Computed values

We ran PET-OMAD-S+D3(BJ) (machine-learned potential) on the (11-20) surface of GaInN2 (R-3m) (4.8 Å film) and found that its surface energy σ is 2.2 J/m^2.

We ran PBE0 on hexagonal cadmium sulfide (biaxially strained by -0.8% in the (0001) plane) and found that its theoretical largest spacing between adjacent energy levels near the Fermi level is 2.951 eV and its theoretical gap between the highest occupied and lowest unoccupied levels is 2.951 eV. When unstrained CdS (wurtzite, P63mc) is measured, the band gap is 2.5 eV (bulk).

When orthorhombic ordered In0.75Ga0.25Sb (Amm2, No. 38) is calculated with MACE-MPA-0 (machine-learned potential), the enthalpy of formation is -0.1 eV atom⁻¹.

We ran DFT-PBEsol on rhombohedral ordered Hf0.5Zr0.5 (R-3m, No. 166) and found that its lattice constant a is 3.136 Å and its c-axis lattice parameter is 15.40 Å.

When rhombohedral BiSbSeTe2 (R3m, No. 160) is calculated with PBE+D3(BJ), the elastic constant C33 is 51.21 GPa, the elastic constant C44 is 35.92 GPa and the Voigt-Reuss-Hill Poisson ratio ν_VRH is 0.243.

When the (001) face of fcc iridium (t_film = 21.1 Å) is calculated with vdW-DF-C09, the near-Fermi-level density of states (DOS, window half-width ≈ 0.2 eV) is 0.975 states/eV per atom.

We ran DFT-PBEsol on the (11-20) face of trigonal ordered Sn0.25Ge0.75 (P3m1, No. 156) (hydrogen-terminated film, 6.2 Å thick) and found that its VBM depth below vacuum is 5.0 eV.

We ran vdW-DF-C09 on cubic intermetallic YHfNi4 (F-43m, No. 216) and found that its near-Fermi-level density of states (DOS, window half-width ≈ 0.4 eV) is 0.706 states/eV per atom, its shear modulus (VRH average) is 75.58 GPa, its Hill Young's modulus EH is 198.1 GPa, its frequency of the highest optical mode at Γ in the computed cell is 323.7 1/cm, its ΔH_mix relative to HfNi2 (Fd-3m) and YNi2 (Fd-3m) is 45.92 meV/atom and its Voigt-Reuss-Hill Poisson ratio ν_VRH is 0.311.

We ran PBE+D3(BJ) on the (11-20) surface of ZnHgTe2 (R3m) (9.1 Å film) and found that its CBM depth below vacuum is 4.1 eV.

When fluorite-type PtSn2 (Fm-3m, No. 225) is calculated with PET-OMAD-S (machine-learned potential), the enthalpy of formation is -0.5 eV atom⁻¹.

When the (110) face of zinc-blende gallium phosphide (t_film = 3.8 Å) is calculated with DFT-r2SCAN (remark: doubtful: it includes the strain energy of another functional's geometry), the surface energy σ is 0.7 J/m^2. Measurements on it find a surface energy of 1.5 J/m² (single crystal, (110) face, indentation bend fracture).

We ran DFT-PBEsol on a Sb-on-Sn substitution in Heusler Ni2MnSn (12.5% Sb doping) and found that its near-Fermi-level density of states (DOS, window half-width ≈ 0.4 eV) is 0.641 states/eV per atom, its spin polarisation in the vicinity of the Fermi level is -25.11 %, its M_tot per cell is 31.61 μ_B and its highest spin magnetic moment among all atomic sites is 3.484 μ_B.

We ran DFT-r2SCAN on K2ReI6 (Fm-3m) and found that its highest spin magnetic moment among all atomic sites is 2.538 μ_B.

When a sheet of γ-InSe (R3m) (2 layers) is calculated with HSE06@PBE, the CBM depth below vacuum is 4.4 eV. In experiments on InSe (layered, R3m), the electron affinity is 4.45 eV (few layers).

We ran DFT-PBE on a neutral Sb-on-Ru antisite defect in marcasite-type ruthenium diantimonide (Pnnm, No. 58) (in-plane strain: -2.4% biaxial, plane: (001), cell size: 24 atoms, μ_Sb at the Sb-rich limit) and found that its defect formation energy is 2.9 eV.

We ran r²SCAN+D3(BJ) on neutral interstitial N in tetragonal SiGe2N4 (I-42d, No. 122) (28-atom supercell, referenced to the pure elements) (remark: doubtful: it includes the strain energy of another functional's geometry) and found that its defect formation energy is 4.3 eV.

We ran vdW-DF on the (11-20) face of rhombohedral ordered Mg0.5Cd0.5S (R3m, No. 160) (t_film = 6.1 Å) (remark: doubtful: it includes the strain energy of another functional's geometry) and found that its surface energy σ is 0.6 J/m^2.

When neutral interstitial N in hcp aluminum (P63/mmc, No. 194) (36-atom supercell at -2.4% equibiaxial strain parallel to (0001), pure elements as reservoirs) is calculated with DFT-PBE, the defect formation energy is -0.7 eV.

When the (110) face of zinc-blende Si0.5Ge0.5 (hydrogen-terminated film, 5.9 Å thick) is calculated with WC, the CBM depth below vacuum is 3.2 eV.

When a 2D sheet of trigonal Ge2Sc2Se5 (P-3m1, No. 164) (1 ML) is calculated with DFT (LDA), the CBM depth below vacuum is 5.2 eV.

We ran DFT-PBE on EuGe2-type calcium disilicide and found that its lattice constant a is 3.895 Å and its c-axis lattice parameter is 4.927 Å. As measured, CaSi2 (P-3m1) has a = 3.85, c = 5.2 Å (diffraction).

When orthorhombic intermetallic Fe2Cu4PtNi (Amm2, No. 38) is calculated with DFT-r2SCAN, the net magnetization is 0.9 μB per atom.

When InAl7N8 (P3m1) is calculated with HSE03, the theoretical largest spacing between adjacent energy levels near the Fermi level is 2.389 eV and the theoretical gap between the highest occupied and lowest unoccupied levels is 2.389 eV.

We ran DFT-PBE on the (11-20) face of L11 NiCu (t_film = 4.9 Å) (remark: doubtful) and found that its near-Fermi-level density of states (DOS, window half-width ≈ 0.2 eV) is 1.351 states/eV per atom.